| Compound | Symmetry | Case | Method | Remark | Result | experiment |
|---|---|---|---|---|---|---|
| thiospinel Co₂CuS₄ | - | - | GGA-PBEsol | doubtful: it includes the strain energy of another functional's geometry | enthalpy of formation -0.52 eV per atom | - |
| Hf₃SiO₈ | Pmmm | - | GGA-PBEsol | - | D_calc 9.644 g/cm³; average distance from each atom to its closest neighbor 2.057 Å; lattice parameter a 3.552 Å; lattice constant b 4.920 Å; lattice parameter c 6.812 Å; mean bond length between the Si site and its 8 nearest neighbours 2.033 Å | - |
| Nb3Mo3C2N4 | P-3m1 | - | r2SCAN meta-GGA | - | density of states within about 0.4 eV of the Fermi energy 0.437 states/eV per atom | - |
| ordered MoS₁.₂₅Se₀.₇₅ | P3m1 | +1% biaxial strain in the (0001) plane | HSE06@PBE | - | calculated smallest direct gap 1.280 eV | - |
| Zn2SiO4 | I-42d | +1.2% uniaxial strain along [001] | GGA-PBEsol | - | V/N 11.4 Å³/atom | unstrained Zn2SiO4 (R-3): volume 12.42 Å³/atom (diffraction) |
| PbHfSr₂O₆ | P4/mmm | - | GGA-PBEsol | - | V/N 14.4 Å³/atom | - |
| HfZrTi2O8 | C222 | +0.8% uniaxial strain along [001] | GGA-PBE | doubtful | hole eff. mass (directional harmonic avg.) 2.579 m0 | - |
| ordered Sn₀.₂₅Si₀.₂₅Ge₀.₅ | Pmm2 | - | PET-OMat-S (machine-learned potential) | - | V/N 20.8 Å³/atom | - |
| Zn2PBr | P-6m2 | - | DFT-LDA | - | V/N 20.7 Å³/atom | - |
| spinel Hf₃N₄ | - | - | GGA-PBE | - | bulk modulus K 214 GPa | Hf3N4 (phase not stated): bulk modulus 227 GPa |
| MoZrN₂ | P3̄m1 | - | r2SCAN meta-GGA | doubtful | density of states within about 0.2 eV of the Fermi energy 0.301 states/eV per atom; mean Fermi velocity ⟨v_F⟩ 3.576 10⁵ m/s | - |
| MoSeTe | - | isolated sheet, +4.8% biaxial strain in its plane | r2SCAN meta-GGA | doubtful | electron affinity (EA) 4.98 eV | - |